Crystal	Space group	Case	Functional	Remark	Result	measured
monoclinic scandium cobalt gallium germanide (Sc2CoGaGe)	C2/m	-	hybrid DFT (HSE06)	-	DOS within ~0.2 eV of E_F 0.393 states/eV per atom	-
rhombohedral PoSe2	R-3m	+1% [1-100] uniaxial strain	r2SCAN+rVV10	-	calculated direct gap E_g,dir 0.550 eV	-
monoclinic tin hafnium bromide (SnHfBr6)	C2/m	-	vdW-DF	without LO-TO splitting	maximum zone-center phonon frequency (no LO-TO splitting) 191 1/cm	-
alpha-oxygen	-	-	HISS	-	net magnetization 1.00 μB/atom	-
orthorhombic yttrium scandium aluminum nitride (Y2ScAlN4)	Cmmm	-	PET-OMAD-S (machine-learned potential)	without LO-TO splitting	maximum zone-center phonon frequency (no LO-TO splitting) 676 1/cm	-
triclinic yttrium copper selenide (Y3CuSe6)	P-1	-	DFT (PBEsol)	-	mean atomic volume 24.0 Å³ per atom	-
Ru3Pt2NiAl2	P4/mmm	-	DFT (PBEsol)	-	ρ_calc 12.55 g/cc; avg. NN distance r_NN 2.595 Å; unit cell dimension a 2.755 Å; c-axis lattice parameter 14.05 Å; Pt-site bond length averaged over the 12 nearest neighbours 2.732 Å	-
orthorhombic Mn2Mo2Cr3Ru intermetallic	Pmmm	-	DFT (PBEsol)	doubtful	net magnetization 0.39 μB/atom	-
Bi2GeO5	Cmc21	-3.6% uniaxial strain along [010]	hybrid DFT (HSE06)	-	calculated E_g 3.90 eV	Bi2GeO5 (orthorhombic, Cmc21): optical gap 3.35 eV (powder, nanostructure, from absorption edge near 370 nm, nanosheet microflowers, UV-vis diffuse reflectance)
monoclinic yttrium iron carbide (YFeC2)	Cc	-	DFT (r2SCAN)	-	Y-site bond length averaged over the 14 nearest neighbours 2.775 Å	-
BaHfP2	R-3m	-	OFR2	-	DOS within ~0.2 eV of E_F 0.156 states/eV per atom; ⟨v_F⟩ 5.200 10⁵ m/s	-
orthorhombic copper metavanadate	Amm2	-	PBEsol+SOC	-	max. atomic spin moment m_s 0.588 μ_B; maximum absolute m_orb over all atomic sites 0.117 μ_B	CuV2O6 (triclinic, P-1): ordered moment 0.7 μB (for Cu, 0 K, powder neutron diffraction with NMR extrapolation)